Crystal & Symmetry & System & Functional & Result & measured \\
\hline
4H-GaSe & - & ε$_{biax}$ = -1.2% in the (0001) plane & PBE+D3(BJ) & lattice constant a 3.726 Å; lattice constant c 32.04 Å; density 5.128 g/cm³; mean distance to the nearest neighbour 2.452 Å; shortest distance from Se to its first shell of neighbours 2.462 Å; longest distance from Se to its first shell of neighbours 2.462 Å & unstrained GaSe (4-layer polytype, P63mc): a = 3.755, c = 31.99 Å (crystal structure determination); unstrained GaSe (hexagonal): density 5.03 g/cm³ (300 K) \\
ordered Hf$_{0.75}$Zr$_{0.25}$N & Imm2, No. 44 & -2% uniaxial deformation along [010] & r²SCAN & lattice constant a 3.158 Å; lattice constant b 10.64 Å; lattice constant c 5.472 Å; density 12.32 g/cm³; mean distance to the nearest neighbour 2.245 Å; shortest distance from Hf to its first shell of neighbours 2.239 Å & - \\
ordered EuGa$_{0.5}$Al$_{1.5}$ & R-3m, No. 166 & ε$_{biax}$ = -1.5% in the (0001) plane & PBEsol & lattice constant a 5.491 Å; lattice constant c 13.90 Å; density 6.240 g/cm³; mean distance to the nearest neighbour 2.913 Å; shortest distance from Eu to its first shell of neighbours 3.219 Å; longest distance from Eu to its first shell of neighbours 3.522 Å & - \\
PdPtCo2O4 & C2/m & +3% uniaxial strain along [001] & PBE & lattice constant a 11.97 Å; lattice constant b 2.834 Å; lattice constant c 5.093 Å; density 9.381 g/cm³; mean distance to the nearest neighbour 1.937 Å; shortest distance from Pt to its first shell of neighbours 2.001 Å & - \\
Cr$_{2}$Cu$_{3}$Ir$_{3}$ & P-4m2, No. 115 & 15 GPa & PBEsol & lattice constant a 3.624 Å; lattice constant c 7.314 Å; density 15.06 g/cm³; mean distance to the nearest neighbour 2.538 Å; mean distance from the Cr site to its 12 nearest neighbours 2.571 Å & - \\
AsBiO$_{6}$Ru$_{2}$ & R3, No. 146 & ε$_{biax}$ = -1% in the (0001) plane & PBEsol & lattice constant a 5.570 Å; lattice constant c 12.81 Å; density 8.426 g/cm³; mean distance to the nearest neighbour 2.031 Å; shortest distance from As to its first shell of neighbours 2.002 Å; longest distance from As to its first shell of neighbours 2.002 Å & - \\
CuGaSe$_{2}$ & Pmn2$_{1}$, No. 31 & ε$_{biax}$ = -1% in the (100) plane & LDA & lattice constant a 3.977 Å; lattice constant b 7.720 Å; lattice constant c 5.454 Å; density 5.775 g/cm³; mean distance to the nearest neighbour 2.342 Å; shortest distance from Ga to its first shell of neighbours 2.330 Å & unstrained CuGaSe2 (chalcopyrite, I-42d): density 5.56 g/cm³ \\
Fe2CoNi & P4/mmm & +1% biaxial strain in the (001) plane & PBEsol & lattice constant a 2.898 Å; lattice constant c 5.254 Å; density 8.628 g/cm³; mean distance to the nearest neighbour 2.434 Å; shortest distance from Co to its first shell of neighbours 2.433 Å; longest distance from Co to its first shell of neighbours 2.898 Å & - \\
AuBiCl$_{4}$ & Cmmm, No. 65 & - & PBE+D3(BJ) & lattice constant a 8.797 Å; lattice constant b 9.789 Å; lattice constant c 4.009 Å; density 5.269 g/cm³; mean distance to the nearest neighbour 2.680 Å; shortest distance from Au to its first shell of neighbours 2.617 Å & - \\
Au$_{6}$BiIn$_{4}$Sn & C2/m, No. 12 & ε$_{biax}$ = -2.4% in the (010) plane & PBE & lattice constant a 14.36 Å; lattice constant b 5.181 Å; lattice constant c 9.306 Å; density 11.83 g/cm³; mean distance to the nearest neighbour 2.835 Å; shortest distance from Au to its first shell of neighbours 2.801 Å & - \\
EuPb3 & P4/mmm & - & PBEsol & lattice constant a 4.859 Å; lattice constant c 4.826 Å; density 11.27 g/cm³; mean distance to the nearest neighbour 3.424 Å & - \\
AgGeTm & P-62m, No. 189 & - & LDA & lattice constant a 6.904 Å; lattice constant c 4.184 Å; density 10.08 g/cm³; mean distance to the nearest neighbour 2.747 Å; shortest distance from Ge to its first shell of neighbours 2.657 Å; longest distance from Ge to its first shell of neighbours 2.939 Å & a = 7.05, c = 4.14 Å (hexagonal AlNiZr-type (ordered Fe2P), 300 K, powder X-ray diffraction) \\
ordered Sc$_{0.5}$In$_{0.5}$N & P-3m1, No. 164 & -2.4% uniaxial deformation along [0001] & PBE & lattice constant a 3.284 Å; lattice constant c 15.55 Å; density 6.441 g/cm³; mean distance to the nearest neighbour 2.287 Å; shortest distance from N to its first shell of neighbours 2.250 Å; longest distance from N to its first shell of neighbours 2.327 Å & - \\
CSi & P3m1, No. 156 & - & PBE & lattice constant a 3.094 Å; lattice constant c 12.66 Å; density 3.171 g/cm³; mean distance to the nearest neighbour 1.895 Å; shortest distance from Si to its first shell of neighbours 1.894 Å; longest distance from Si to its first shell of neighbours 1.903 Å & CSi (hexagonal, P63mc): density 3.17 g/cm³ (single crystal, specific gravity) \\
Zn3InAlO6 & R3m & - & PBEsol & lattice constant a 3.298 Å; lattice constant c 41.71 Å; density 5.501 g/cm³; mean distance to the nearest neighbour 1.976 Å; shortest distance from O to its first shell of neighbours 1.922 Å; longest distance from O to its first shell of neighbours 2.172 Å & - \\
O$_{6}$RuSnSr$_{2}$ & I4/m, No. 87 & +0.8% uniaxial deformation along [001] & PBEsol & lattice constant a 5.573 Å; lattice constant c 8.182 Å; density 6.417 g/cm³; mean distance to the nearest neighbour 2.111 Å; shortest distance from Sn to its first shell of neighbours 2.049 Å; longest distance from Sn to its first shell of neighbours 2.092 Å & - \\
Cd6Hg2MgZnTe10 & Pm & -1% biaxial strain in the (001) plane & PBE & lattice constant a 7.971 Å; lattice constant b 4.606 Å; lattice constant c 19.27 Å; density 5.785 g/cm³; mean distance to the nearest neighbour 2.813 Å; shortest distance from Te to its first shell of neighbours 2.691 Å & - \\
ordered SrZr$_{0.5}$Ti$_{0.5}$O$_{3}$ & Pmm2, No. 25 & 2 GPa & r²SCAN & lattice constant a 4.028 Å; lattice constant b 7.974 Å; lattice constant c 4.087 Å; density 5.191 g/cm³; mean distance to the nearest neighbour 2.093 Å; shortest distance from Sr to its first shell of neighbours 2.689 Å & - \\
Cu$_{3}$Sn & Pmmn, No. 59 & ε$_{biax}$ = -0.8% in the (001) plane & PBE & lattice constant a 4.311 Å; lattice constant b 5.454 Å; lattice constant c 4.962 Å; density 8.807 g/cm³; mean distance to the nearest neighbour 2.646 Å; shortest distance from Cu to its first shell of neighbours 2.617 Å & Cu3Sn (Pmmn): a = 4.32, b = 5.49, c = 4.74 Å (diffraction, on the paper's own axes); unstrained Cu3Sn (orthorhombic Cu3Ti type, Pmmn): density 8.9 g/cm³ \\
Cr$_{2}$O$_{3}$ & R-3c, No. 167 & ε$_{biax}$ = -3% in the (0001) plane & PBEsol & lattice constant a 4.708 Å; lattice constant c 14.19 Å; density 5.558 g/cm³; mean distance to the nearest neighbour 1.922 Å; shortest distance from Cr to its first shell of neighbours 1.922 Å; longest distance from Cr to its first shell of neighbours 1.991 Å & unstrained Cr2O3 (R-3c): density 5.1 g/cm³; unstrained Cr2O3 (hexagonal, R-3c): a = 4.954 Å \\
PbC2O4 & P-1 & +1% biaxial strain in the (001) plane & rev-vdW-DF2 & lattice constant a 5.591 Å; lattice constant b 5.725 Å; lattice constant c 6.771 Å; density 5.279 g/cm³; mean distance to the nearest neighbour 1.440 Å; shortest distance from C to its first shell of neighbours 1.260 Å & - \\
InBr & - & sheet & PBE & lattice constant a 4.657 Å; mean distance to the nearest neighbour 3.023 Å; height between the outermost atoms 3.420 Å & - \\
FeO$_{2}$Se$_{2}$Ta & P2/m, No. 10 & -0.75% uniaxial deformation along [001] & PBEsol & lattice constant a 5.650 Å; lattice constant b 3.077 Å; lattice constant c 5.588 Å; density 7.567 g/cm³; mean distance to the nearest neighbour 2.165 Å; shortest distance from Fe to its first shell of neighbours 2.131 Å & - \\
Al$_{5}$As$_{2}$N$_{2}$P & R3m, No. 160 & - & PBE & lattice constant a 3.640 Å; lattice constant c 45.44 Å; density 3.285 g/cm³; mean distance to the nearest neighbour 2.140 Å; shortest distance from As to its first shell of neighbours 2.355 Å; longest distance from As to its first shell of neighbours 2.452 Å & - \\
ordered Ge$_{0.2}$Si$_{0.8}$C & P3m1, No. 156 & - & PBE & lattice constant a 3.133 Å; lattice constant c 12.83 Å; density 3.730 g/cm³; mean distance to the nearest neighbour 1.908 Å & - \\
MoSeTe & P-6m2 & - & PBE+D3(BJ) & lattice constant a 3.384 Å; lattice constant c 13.21 Å; density 7.674 g/cm³; mean distance to the nearest neighbour 2.625 Å & - \\
ordered Ga$_{1.5}$Al$_{1.5}$NP$_{2}$ & Cm, No. 8 & ε$_{biax}$ = +1.6% in the (010) plane & LDA & lattice constant a 13.55 Å; lattice constant b 3.566 Å; lattice constant c 8.755 Å; density 3.614 g/cm³; mean distance to the nearest neighbour 2.110 Å; shortest distance from P to its first shell of neighbours 2.260 Å & - \\
Gd10Os3Ru3Zn4 & R3 & - & PBE+U & lattice constant a 13.70 Å; lattice constant c 8.421 Å & - \\
Nb3V3S8 & Pm & -1.2% biaxial strain in the (100) plane & PBEsol & lattice constant a 9.302 Å; lattice constant b 3.236 Å; lattice constant c 9.168 Å; density 4.747 g/cm³; mean distance to the nearest neighbour 2.373 Å; shortest distance from S to its first shell of neighbours 2.340 Å & - \\
ordered Cd$_{0.5}$Zn$_{0.5}$WO$_{4}$ & P2, No. 3 & +1% uniaxial deformation along [010] & PBEsol & lattice constant a 4.822 Å; lattice constant b 5.901 Å; lattice constant c 4.991 Å; density 7.875 g/cm³; mean distance to the nearest neighbour 1.895 Å; shortest distance from Cd to its first shell of neighbours 2.205 Å & - \\
half-Heusler MnPdSb & F-43m & spins ferromagnetic & PBE & lattice constant a 6.218 Å; density 7.821 g/cm³; mean distance to the nearest neighbour 2.693 Å & MnPdSb (F-43m): a = 6.285 Å \\
CNbSiW & R3m, No. 160 & ε$_{biax}$ = +1.2% in the (0001) plane & r²SCAN & lattice constant a 3.167 Å; lattice constant c 18.98 Å; density 9.572 g/cm³; mean distance to the nearest neighbour 2.274 Å; shortest distance from Si to its first shell of neighbours 2.661 Å; longest distance from Si to its first shell of neighbours 3.167 Å & - \\